Computed values

PBEsol run on ordered Ga0.875Al0.125As (P3m1) finished: mean atomic volume = 23 A^3/atom
PBEsol run on SiO2 (Cmce) finished: mean atomic volume = 17 A^3/atom; vs observed: SiO2 (P3221): volume = 13.03 Å³/atom (diffraction)
r2SCAN run on ordered CoGe0.25Si0.75 (R3), (0001) in-plane biaxial strain of -0.5% finished: mean atomic volume = 11 A^3/atom
PBEsol run on LuGe2TaO6 (P4/mmm) finished: calculated density = 7.309 g cm⁻³, average nearest-neighbor distance = 2.131 angstrom, unit-cell parameter a = 4.074 angstrom, c-axis lattice parameter = 8.174 angstrom, mean distance between the lutetium site and the 6 closest atoms = 2.071 angstrom